| formula | space group | case | functional | remark | computed band gap [eV] | expt. |
|---|---|---|---|---|---|---|
| monoclinic Zr8AgAuIn2 | C2/m | (001) plane strained biaxially by +3%, remaining dimensions unchanged | HISS+SOC | - | 0.0 | - |
| rhombohedral LiCuAl2O4 | R-3m | SL with (m, n) = (1, 1) | WC | - | 1.8 | - |
| hexagonal BaAgSb | P-6m2 | - | DFT-HSE06 | - | 0.4 | - |
| In3GaAl2Sb6 | Pmm2 | - | DFT-r2SCAN | - | 0.6 | - |
| Sc3GaN4 | I4/mmm | on the lattice of Sc3InN4 | r2SCANh | - | 1.7 | - |
| rhombohedral zinc monoselenide (ZnSe) | R3m | same cell size and shape as ZnS | MS-B86bl | - | 2.3 | unstrained ZnSe (F-43m): band gap = 2.6 eV (300 K) |
| MgZnO2 | P3m1 | 3 + 3 superlattice | r2SCANh | - | 2.8 | Mg0.5Zn0.5O (alloy): band gap = 4.5 eV (film, metastable solid solution) |
| trigonal Sn3Sb2Se6 | P-31m | - | DFT-HSE06 | - | 0.0 | - |
| TiSi2-type RuAl2 | - | under uniaxial strain of -0.75% in the [010] direction | GW (G₀W₀@HSE06) | - | 1.1 | unstrained RuAl2 (Fddd): band gap = 0.3 eV (polycrystal, 95% dense, Arrhenius fit of resistivity above 500 K) |
| orthorhombic TaMo2Cu6Al3 | Cmmm | - | DFT-HSE06 | - | 0.0 | - |
| rhombohedral Cs3TlF4 | R3m | +1% biaxial strain parallel to (0001) | RS-DDH | - | 6.9 | - |
| trigonal barium zinc oxide (BaZnO2) | P3121 | - | DFT-HSE06 | - | 3.9 | - |
| orthorhombic BeCd2O3 | Imm2 | - | PBEsol+D3(BJ) | - | 0.4 | - |
| tetragonal tantalum monoarsenide (TaAs) | I41md | - | HISS | - | 0.0 | - |
| zincblende zinc telluride | - | applied [001]–[110] shear of +3% | DFT-HSE06 | - | 2.1 | unstrained ZnTe (F-43m): band gap = 2.28 eV (298 K) |
| hexagonal Cu6Ge2S | P-62m | - | MS-PBEl | - | 0.0 | - |
| orthorhombic Al2Ga4PAs5 | Pmm2 | - | DFT-HSE06 | - | 1.9 | - |
| trigonal Ba2TeH2 | P-3m1 | under 8 GPa pressure | DFT-PBEsol | - | 1.2 | - |
| In2SnTeO8 | Cmmm | at 4 GPa | DFT-PBEsol | - | 0.7 | - |
| tetragonal InSc2N3 | I-4m2 | - | DFT (LDA) | - | 2.0 | - |
| 3R-MoS2 | R3m | +1% uniaxial strain along [1-100] | TASK | - | 1.2 | - |
| KLi2F3 | Immm | -1.6% biaxial strain in the (010) plane | HISS | - | 10.8 | - |
| TiTe2 | P63mc | - | DFT-HSE06 | - | 0.0 | TiTe2 (P-3m1): band gap = 0 eV (metallic, no gap) |
| monoclinic ordered GeI1.25Br0.75 | Cm | - | DFT-HSE06 | - | 2.6 | - |
| rhombohedral AlScIn2N4 | R-3m | - | DFT-PBEsol | - | 1.7 | - |
| orthorhombic ordered InP0.8Sb0.2 | Imm2 | - | M06-SX | - | 0.7 | - |
| rhombohedral Pb2MgSnTe4 | R3m | -2% biaxial strain parallel to (11-20) | mBJ | - | 0.5 | - |
| tetragonal ZnTaN2 | P4/mmm | same cell size and shape as MgTaN2 | DFT-r2SCAN | - | 0.0 | - |
| tetragonal Sr2Ca3Bi2O2 | P-4m2 | - | DFT-HSE06 | - | 1.3 | - |
| tetragonal Cs2CaH2F2 | I4/mmm | - | DFT-HSE06 | - | 4.5 | - |
| orthorhombic MgHgZn2O4 | Pmm2 | - | DD-RSH-CAM | - | 2.3 | - |
| Ba2MgAl2As4 | C2/m | - | DFT (LDA) | doubtful: the gap is so narrow that the bands may be crossed or inverted | 0.1 | - |